Experiment gives Ge3N4 (P63/m) a = 8.028, c = 3.077 Å (β).
Task: estimate the revTPSS result for beta-Ge3N4 (space group P63/m).
Answer: lattice constant a 8.114 Å and lattice constant c 3.105 Å

In experiments on SnS (Pnma), a = 11.4, b = 4.091, c = 4.21 Å (diffraction, on the paper's own axes).
Q: What does PBE0 give for herzenbergite (SnS)?
A: The lattice constant a is 11.392 Å, the lattice constant b is 3.975 Å and the lattice constant c is 4.466 Å.

As measured, LaAl3 (P63/mmc) has a = 6.667, c = 4.616 Å (hexagonal, precipitate in Ti alloy).
Q: What does revPBE give for D019 LaAl3?
A: The lattice constant a is 6.731 Å and the lattice constant c is 4.644 Å.

Q: What does LAK give for RbBiGeS4 (space group No. 14)?
A: The lattice constant a is 6.811 Å, the lattice constant b is 7.057 Å, the lattice constant c is 17.939 Å and the cell angle β is 108.13 degrees.

Experimentally, YCu (Pm-3m) has a = 3.477 Å (300 K).
Task: estimate the HSE06 hybrid DFT result for B2 YCu.
Answer: lattice constant a 3.493 Å

Measurements on IrS2 (Pnma) find a = 19.791, b = 3.567, c = 5.624 Å (diffraction, on the paper's own axes).
Q: What does revTPSS give for IrS2 (space group No. 62)?
A: The lattice constant a is 19.895 Å, the lattice constant b is 3.578 Å and the lattice constant c is 5.640 Å.

Experimentally, SrMoO4 (I41/a) has a = 5.383 Å (powder X-ray diffraction).
Q: What does BEEF-vdW give for tetragonal SrMoO4?
A: The lattice constant a is 5.493 Å and the lattice constant c is 12.309 Å.

Experimentally, SiAs2 (Pa-3) has a = 6.023 Å (diffraction).
Q: What does PBE+D3 give for cubic SiAs2?
A: The lattice constant a is 6.012 Å.

Q: What does rVV10 give for LiGdF4 (space group I41/a)?
A: The lattice constant a is 5.240 Å and the lattice constant c is 11.055 Å.

Experiment gives RuP2 (Pnnm) a = 5.117, b = 5.891, c = 2.871 Å (diffraction, on the paper's own axes).
Task: estimate the vdW-DF3-opt2 result for marcasite-type RuP2 (space group Pnnm).
Answer: lattice constant a 5.131 Å, lattice constant b 5.907 Å and lattice constant c 2.889 Å

Experiment gives VSi2 (P6422) a = 4.56, c = 6.36 Å (C40).
Task: estimate the revPBE+D3 result for C40 VSi2.
Answer: lattice constant a 4.455 Å and lattice constant c 6.247 Å

In the lab, ThC (Fm-3m) shows a = 5.346 Å (fcc).
Task: estimate the HSE06 hybrid DFT result for rocksalt ThC.
Answer: lattice constant a 5.353 Å

When DyVO4 (I41/amd) is measured, a = 7.143, c = 6.313 Å (zircon).
Task: estimate the optB88-vdW result for DyVO4 (space group I41/amd).
Answer: lattice constant a 7.153 Å and lattice constant c 6.304 Å

Measurements on Cs2CuCl4 (Pnma) find a = 9.719, b = 7.658, c = 12.358 Å (diffraction, on the paper's own axes).
Task: estimate the SCAN result for Cs2CuCl4 (space group No. 62).
Answer: lattice constant a 9.773 Å, lattice constant b 7.571 Å and lattice constant c 12.321 Å

Experiment gives AgBiP2S6 (P-1) a = 6.383, b = 7.144, c = 9.537 Å (single crystal, 298 K, single-crystal X-ray diffraction, on the paper's own axes).
Q: What does PBE0 give for AgBiP2S6 (space group P-1) (remark: it relaxed far from the starting structure)?
A: The lattice constant a is 6.465 Å, the lattice constant b is 7.556 Å, the lattice constant c is 9.975 Å, the cell angle α is 95.91 degrees, the cell angle β is 89.43 degrees and the cell angle γ is 97.01 degrees.

In the lab, CsAu (Pm-3m) shows a = 4.263 Å (CsCl type).
Q: What does PBE+D3 give for CsCl-type CsAu (space group No. 221)?
A: The lattice constant a is 4.240 Å.

In the lab, Ni4B3 (Pnma) shows a = 11.954, b = 2.982, c = 6.568 Å (diffraction, on the paper's own axes).
Task: estimate the HSE06 hybrid DFT result for o-Ni4B3.
Answer: lattice constant a 11.844 Å, lattice constant b 2.961 Å and lattice constant c 6.503 Å

Experiment gives Yb2Ti2O7 (Fd-3m) a = 10.03 Å (cubic pyrochlore, 300 K, powder X-ray diffraction).
Task: estimate the vdW-DF2 result for Yb2Ti2O7 (space group Fd-3m).
Answer: lattice constant a 10.276 Å

When Mo2C (Pbcn) is measured, a = 4.733, b = 6.029, c = 5.205 Å (orthorhombic beta phase, 300 K, Pbcn setting, powder XRD, on the paper's own axes).
Task: estimate the PBE0 result for Mo2C (space group No. 60).
Answer: lattice constant a 4.691 Å, lattice constant b 5.998 Å and lattice constant c 5.186 Å

Measurements on KI (Fm-3m) find a = 7.066 Å (starting material, X-ray diffraction).
Task: estimate the HSE06 hybrid DFT result for B1 KI.
Answer: lattice constant a 7.151 Å

When ScNi (Pm-3m) is measured, a = 3.171 Å (diffraction).
Task: estimate the r2SCAN meta-GGA result for ScNi (space group No. 221).
Answer: lattice constant a 3.146 Å

Q: What does revPBE give for Na2In2SiS6 (space group No. 9)?
A: The lattice constant a is 12.294 Å, the lattice constant b is 8.171 Å, the lattice constant c is 12.630 Å and the cell angle β is 107.62 degrees.

When HfCo (Pm-3m) is measured, a = 3.165 Å (primitive cubic, powder, mechanically alloyed).
Q: What does r²SCAN+rVV10 give for B2 HfCo (space group Pm-3m)?
A: The lattice constant a is 3.157 Å.

In the lab, BiCu3S3 (P212121) shows a = 6.706 Å (300 K, powder XRD, on the paper's own axes).
Task: estimate the rVV10 result for BiCu3S3 (space group P212121).
Answer: lattice constant a 6.875 Å, lattice constant b 7.567 Å and lattice constant c 10.658 Å